DFT results

| crystal | space group | system | method | atomic volume [Å3/atom] | experiment |
|---|---|---|---|---|---|
| CuNi4Pt3 | #139 | - | PET-OMat-S (machine-learned potential) | 12.9 | - |
| MoW3Nb | #42 | at a pressure of 2 GPa | PET-OMat-S (machine-learned potential) | 16.3 | - |
| LiZrPt2 | P4/mmm | - | LDA | 15.4 | - |
| C4H12Br6O4Ta2 | #2 | biaxially strained by -1.5% in the (001) plane | rVV10 | 14.3 | unstrained C4H12Br6O4Ta2 (P-1): volume 14.38 Å³/atom (100 K, diffraction) |